Calculations on ordered Hf0.5Zr0.5O2 [P212121] with SevenNet-l3i5 (machine-learned potential) yield a formation energy from the elements of -3.44 eV/atom. Calculations on paraelectric LiNbO3 [R-3c] with DFT (PBEsol) yield a formation energy from the elements of -2.65 eV/atom. In experiments on LiNbO3 (R3c), the formation enthalpy is -1338 kJ/mol. Calculations on a (010)-oriented film of TiSi (~9 Å thick) with DFT (PBE) yield an E_vac − EF of 3.91 eV. Calculations on CaMoO4 [I41/a] with DFT-LDA yield a mean atomic volume of 12.2 Å^3/atom. In the lab, it shows a volume of 12.98 Å³/atom (diffraction).